Calculated properties

Al1 B6 Ti1 V1 (No. 187) by PBE => ΔE$_{f}$ -0.6 eV per atom
Sr2SnS4 (Ama2) by PBE => ΔE$_{f}$ -1.4 eV per atom
ZnCo4O5 (I-4) by PBE+U => highest magnetic moment on any atom 2.41 μ_B, net magnetization 0.00 T, energy advantage of parallel spin alignment over the best alternative arrangement -74 meV per magnetic atom
Cu1 F6 In1 (No. 149) by r2SCAN => mean binding energy of lithium in the interstices 5.36 eV per atom, relative volume change on filling with lithium 6.6 %, average lithium insertion voltage 5.36 V, energy above competing phases after full Li insertion 15 meV per atom, average voltage V$_{ave}$ on Li uptake 5.36 V
Li$_{2}$WO$_{4}$ (lithium tungstate) (No. 122), NM calculation by PBE => volume per atom 13 Å³ per atom; vs experiment: Li2WO4 (C2/c): volume 10.36 Å³/atom (diffraction)
O10 P1 Pb1 V3 (No. 14) by r²SCAN+U (remark: the magnetic order is undecided) => highest magnetic moment on any atom 0.71 μ_B, net magnetization 0.12 T
Hf3 Si2 (No. 127) by PBE => ΔE$_{f}$ -0.8 eV per atom
Ba2 O6 Po1 Sn1 (No. 148) by r²SCANh => volume per atom 15 Å³ per atom